DFT results

orthorhombic antimony triselenide (Pnma), -2% (010) biaxial strain; r2SCAN+D3(BJ); mean in-plane stress, positive in tension -0.979 GPa
cubic zinc(II) selenide, +1% (110) biaxial strain; LDA; volume 21.7 Å³ per atom [observed: unstrained ZnSe (F-43m): volume = 22.76 Å³/atom (diffraction)]
molybdenum(VI) oxide (MoO3) (Pnna); HSEsol; volume 13.5 Å³ per atom [observed: MoO3 (Pnma): volume = 12.69 Å³/atom (diffraction)]
GeSn4C (Cm), pressure: 4.5 GPa; HSE06 (remark: without LO-TO splitting); highest zone-center phonon frequency 655 cm⁻¹
V3CN2 (Immm); r2SCAN; density of states within about 0.2 eV of the Fermi level 0.706 states/eV per atom
D022 NbPd3 (I4/mmm), shear strain of +3.6% between the [110] and [001] directions; revTPSS; density of states within about 0.2 eV of the Fermi level 0.465 states/eV per atom; mean Fermi velocity 4.554 10⁵ m/s
CsRbPb2F6 (Pm); WC; formation energy -2.43 eV per atom
BeHg6Se5Te2 (R3m); SevenNet-l3i5 (machine-learned potential); shear modulus (Hill average) 12.61 GPa; Young's modulus (Hill average) 34.38 GPa; elastic constant C11 60.39 GPa; elastic constant C12 33.07 GPa; elastic constant C13 29.82 GPa; elastic constant C33 71.87 GPa
wurtz-stannite Ag2ZnSiS4, +2% biaxial strain parallel to (001), zero out-of-plane strain; PBEsol; energy relative to the unstrained cell 7.442 meV/atom; mean in-plane stress, positive in tension 2.835 GPa
Ta3Nb5Au2 (Amm2); r2SCAN; formation energy -0.07 eV per atom
La2AsTe (P4/mmm); r2SCAN; volume 31.9 Å³ per atom
ZrMoN2 (Amm2); PET-OMat-S (machine-learned potential); lowest optical phonon at the zone centre (negative if imaginary) 194.8 cm⁻¹
Rb2AgBr3Cl (Amm2); PBEsol; calculated band gap 0.00 eV
Ru2PtAl3 (Cmmm), pressure: 3 GPa; HSE03 (remark: without LO-TO splitting); highest zone-center phonon frequency 362 cm⁻¹
VGaF6 (R-3), +0.75% biaxial strain in the (0001) plane; MS2; calculated band gap 1.45 eV
HfTi3Si2C6 (P3m1); PET-OMat-S (machine-learned potential); volume 12.8 Å³ per atom
PbSiGe2 (Pmm2); GAM; formation energy 0.31 eV per atom
BaPtZn (P63/mmc); PET-OMat-S (machine-learned potential); lowest optical phonon at the zone centre (negative if imaginary) 45.05 cm⁻¹
Au2ZnIn2Se4S (Cm); PET-OMat-S (machine-learned potential) (remark: without LO-TO splitting); highest zone-center phonon frequency 297 cm⁻¹
YAg2Zn2 (I4/mmm), +1.2% (110) biaxial strain; r2SCAN; density of states within about 0.2 eV of the Fermi level 0.498 states/eV per atom; energy relative to the unstrained cell 2.670 meV/atom; mean in-plane stress, positive in tension 1.836 GPa
MnPd3O6 (Cmmm); r2SCAN; net magnetic moment 0.45 μB per atom
MgScCu2 (P63/mmc); PET-OMat-S (machine-learned potential); formation energy -0.20 eV per atom
Hg2Pb5S4Se3 (R3m); HISS; mean electron effective mass 0.20 electron masses
B19 MoPt, -1.6% (010) biaxial strain; r2SCAN+SOC; calculated band gap 0.00 eV